Calculated properties

GGA-PBE run on niobium oxide (NbO2) in I41/amd, #141, 3 GPa finished: mean atomic volume = 11.8 Å3/atom; vs experimental value: NbO2 (I41/a) at ambient pressure: volume = 11.71 Å³/atom (diffraction)
GGA-PBE run on hafnium molybdenum nitride (Hf3Mo2N5) in Immm, #71 finished: mean atomic volume = 11.1 Å3/atom
GGA-PBE run on YNbMo2 intermetallic in P2/m, #10 finished: mean atomic volume = 19.3 Å3/atom
SevenNet-l3i5+D3(BJ) (machine-learned potential) run on tungstenite (WS2) in P63/mmc, #194, under uniaxial strain of -1.5% in the [11-20] direction finished: mean atomic volume = 17.4 Å3/atom; vs experimental value: unstrained WS2 (P63/mmc): volume = 17.68 Å³/atom (diffraction)
GGA-PBEsol run on HgZn3Se2Te2 in Pmm2, +0.5% biaxial strain in the (001) plane finished: mean atomic volume = 26.6 Å3/atom
GGA-PBEsol run on tantalum tungsten carbide (Ta5W3C8) in R-3m, #166 finished: mean atomic volume = 10.7 Å3/atom
MACE-MPA-0 (machine-learned potential) run on calcium cadmium cobalt oxide (CaCdCo4O8) in F-43m, #216, 5 GPa finished: mean atomic volume = 10.8 Å3/atom
r²SCAN run on lutetium barium copper oxide (LuBa2Cu3O6) in P4/mmm, #123, under biaxial strain of -2% in the (110) plane finished: mean atomic volume = 14.1 Å3/atom; vs experimental value: unstrained LuBa2Cu3O6 (P4/mmm): volume = 14.55 Å³/atom (diffraction)
GGA-PBEsol run on TaNbAl6 in P4/mmm, -0.5% biaxial strain in the (001) plane finished: mean atomic volume = 15.5 Å3/atom
GGA-PBEsol run on GaSn11 intermetallic in Cm, #8, under biaxial strain of -0.8% in the (001) plane finished: mean atomic volume = 25.9 Å3/atom
DFT-LDA run on 4H-SiC, initially P63mc, polymorph 1 finished: mean atomic volume = 10.2 Å3/atom; vs experimental value: SiC (27-layer polytype, R3m): volume = 10.34 Å³/atom (diffraction)
r²SCAN run on WSiAs in P4/nmm finished: mean atomic volume = 15.5 Å3/atom